DFT results

Calculations on PtCu in I41/amd with TM (remark: doubtful: it includes the strain energy of another functional's geometry) yield a ΔE_f of -0.08 eV atom⁻¹. Calculations on Sc6PtTe2 in P-62m with PET-MAD-S 1.6 (machine-learned potential) yield an incompressibility of 73 GPa. With HSE06, we obtain for a P_Se center in Cd3HgS3Se in Amm2 (1 of 4 replaced) (remark: doubtful: a missing or small moment may come from starting with too little spin, or none) a theoretical HOMO-LUMO gap of 0.000 eV. Calculations on La3YSc2O6 in C2/m with r2SCAN yield a volumetric mass density of 4.791 g/cm^3, a ⟨d_NN⟩ of 2.153 angstrom, a lattice constant a of 6.650 angstrom, a b-axis length of 11.51 angstrom, a c-axis lattice parameter of 6.645 angstrom and a conventional unit-cell parameter β of 109.5 degrees. With HSE06, we obtain for InGa3V4O16 in C2 a theoretical bandgap energy of 3.00 eV. With LDA (VWN), we obtain for MoPt in P4/mmm a near-Fermi-level density of states (DOS, window half-width ≈ 0.2 eV) of 0.880 states/eV per atom and a mean Fermi velocity ⟨v_F⟩ of 4.494 10⁵ m/s. With MACE-MPA-0 (machine-learned potential), we obtain for PtNi4Cu4 in I4/mmm an incompressibility of 168 GPa. Calculations on a Pt_Rh center in a sheet of RhAlCl6 (1 of 4 replaced) with HSE06 yield a VBM depth below vacuum of 7.04 eV. Calculations on a neutral Al_As center (site 5 of 5) in In4Al2PAs5 in P3m1 (cell size N_atoms = 36) with WC (remark: doubtful) yield a total magnetic moment per cell of 0.248 Bohr magnetons and a maximum spin magnetic moment on a single atom of 0.049 Bohr magnetons. With r2SCAN, we obtain for Co2Hf3Si4 in C2/m an atomic volume of 14.8 Å3/atom. With HSE06, we obtain for a two-dimensional structure of Co3NiO8 in R-3m (1-layer) (remark: doubtful: it includes the strain energy of another functional's geometry) a ΔE_f of -0.82 eV atom⁻¹. Calculations on Ni3Fe in P63/mmc with LDA yield a near-Fermi-level density of states (DOS, window half-width ≈ 0.2 eV) of 0.772 states/eV per atom, a near-E_F spin polarization of -59.55 % and a maximum spin magnetic moment on a single atom of 2.962 Bohr magnetons. Experimentally, Ni3Fe (Pm-3m) has an ordered moment of 2.97 μB (for Fe, neutron diffraction). With TM, we obtain for Ag substituting for Rh in ScRh2Si2 in I4/mmm (1 in 10) (remark: doubtful: it includes the strain energy of another functional's geometry) a ΔE_sub of 2.39 eV. With PBEsol, we obtain for a P_O center (site 3 of 4) in hexagonal YGaO3 in P63cm (1 of 18 replaced) a ΔE_sub of 7.18 eV. Calculations on Ge substituting for Si (site 1 of 2) in SiS2 in C2 (1 in 16) with r2SCAN+SOC yield a theoretical max. energy gap near E_F of 2.640 eV and a theoretical HOMO-LUMO gap of 2.640 eV. With PBEsol, we obtain for a Nb_Ti center (next to 8 Rh and 4 Ti) in Ti3Rh2Au in P4/mmm (1 of 12 replaced) (remark: doubtful) a ΔE_sub of 0.97 eV. With PBEsol+DMFT, we obtain for a (100) surface slab of Co2Pd2Ni5 (approximately 10 Å thick, indexed in the unit cell of the ordered structure) a maximum dynamically screened moment of a d shell in the paramagnetic state of 1.888 Bohr magnetons and a maximum short-time (τ = 0) d-shell moment of 1.963 Bohr magnetons. Calculations on a neutral Se_i center in RbAg3Se2 in C2/m (36-atom supercell, elemental reference states) with PET-OMAD-S+D3(BJ) (machine-learned potential) (remark: doubtful) yield a formation enthalpy of 1.40 eV. With LDA, we obtain for the (010) surface of IrSiTe in P21/c (9.4 Å film) an electron affinity (EA) of 5.04 eV. Calculations on Y4IrAg3 in P4/mmm with HSE06 (remark: doubtful: it includes the strain energy of another functional's geometry) yield a ΔE_f of -0.49 eV atom⁻¹. With PBEsol, we obtain for Pd substituting for Ni in wolframite-type NiMoO4 in P2/c (1 in 4) (remark: doubtful: the moment doesn't fit the electron count, so bands are partly filled on this k-mesh) a total magnetic moment per cell of 4.284 Bohr magnetons and a maximum spin magnetic moment on a single atom of 1.363 Bohr magnetons. Calculations on Hg4Sn2SiGeAs8 in Amm2 with PBEsol yield an atomic volume of 26.4 Å3/atom. With r2SCAN, we obtain for a neutral La_Te center (next to 4 Ca and 2 La) in CaLa4Te5 in I4/mmm (50-atom supercell, elemental reference states) a formation enthalpy of 6.48 eV. With PBEsol, we obtain for Mn substituting for Fe in FePd5Au2 in I4/mmm (1 in 4) a near-Fermi-level density of states (DOS, window half-width ≈ 0.4 eV) of 0.995 states/eV per atom, a near-E_F spin polarization of 7.98 %, a total magnetic moment per cell of 0.483 Bohr magnetons and a maximum spin magnetic moment on a single atom of 4.088 Bohr magnetons.